GGA-PBEsol run on Li2NbO6Sb (R-3, #148) finished: formation energy per atom = -2.16 eV/atom
rSCAN run on Al2BaO6Zr (P4/mmm, #123) finished: formation energy per atom = -3.24 eV/atom
LDA run on AgAu4PdSn2 (R3m, #160) (remark: doubtful: it includes the strain energy of another functional's geometry) finished: formation energy per atom = -0.12 eV/atom
SCAN run on ordered Sc0.5Al0.5N (R-3m, #166) (remark: doubtful: it includes the strain energy of another functional's geometry) finished: formation energy per atom = -1.74 eV/atom
GGA-PBEsol run on AlGa2P2Sb (P3m1, #156) finished: formation energy per atom = -0.28 eV/atom
GGA-PBEsol run on Co2Fe2Ni3 (I4mm, #107) (remark: doubtful: it includes the strain energy of another functional's geometry) finished: formation energy per atom = 0.01 eV/atom
TPSS run on ordered HgS0.4Se0.4Te0.2 (C222, #21) (remark: doubtful: it includes the strain energy of another functional's geometry) finished: formation energy per atom = -0.11 eV/atom
GGA-PBE run on Mo4S5Se3 (P3m1) (remark: doubtful: it includes the strain energy of another functional's geometry) finished: formation energy per atom = -0.77 eV/atom
PBEsol+D3 run on Cd2Cl3Ge2N3 (R3, #146) (remark: doubtful: it includes the strain energy of another functional's geometry) finished: formation energy per atom = -0.31 eV/atom
SevenNet-0 (machine-learned potential) run on Hf2O9PbSr3 (P-3m1, #164) finished: formation energy per atom = -2.82 eV/atom
PET-MAD-S 1.6 (machine-learned potential) run on GaN3ScY (P3m1, #156) finished: formation energy per atom = -1.40 eV/atom
PET-OMat-S (machine-learned potential) run on NiAl2 (Fm-3m) finished: formation energy per atom = -0.44 eV/atom
GGA-PBEsol run on GaMnNi2 (Fm-3m, #225) finished: formation energy per atom = -0.29 eV/atom; vs experimental value: formation enthalpy -119.2 kJ/mol (298 K, direct reaction calorimetry)
GGA-PBEsol run on Co6FePt (P4/mmm, #123) finished: formation energy per atom = 0.01 eV/atom
r²SCAN run on HfVRe (Imma) (remark: doubtful: it includes the strain energy of another functional's geometry) finished: formation energy per atom = -0.47 eV/atom
GGA-PBEsol run on InO4Sb (P-4m2, #115) finished: formation energy per atom = -1.40 eV/atom
GGA-PBEsol run on BaNa2O4Sn (P-6m2, #187) (remark: doubtful: it includes the strain energy of another functional's geometry) finished: formation energy per atom = -1.78 eV/atom
PET-OMat-S (machine-learned potential) run on Au5Pd3 (P4mm, #99) finished: formation energy per atom = -0.07 eV/atom
GGA-PBE run on AlCu2Pt (C2/m, #12) finished: formation energy per atom = -0.41 eV/atom
rev-vdW-DF2 run on OSn (Cmce, #64) finished: formation energy per atom = -1.33 eV/atom; vs experimental value: OSn (P4/nmm): formation enthalpy -285.8 kJ/mol (298 K)
PET-OMAD-S (machine-learned potential) run on B2C2Cd3Si3 (P-6m2, #187) finished: formation energy per atom = 0.73 eV/atom
r²SCAN run on VSi4C5 (Imm2) (remark: doubtful: it includes the strain energy of another functional's geometry) finished: formation energy per atom = -0.17 eV/atom
SCAN run on ordered Zr0.25Ti0.75GeSi (C2, #5) (remark: doubtful: it includes the strain energy of another functional's geometry) finished: formation energy per atom = -0.48 eV/atom
rVV10 run on AsBrMo (P-6m2, #187) finished: formation energy per atom = -0.03 eV/atom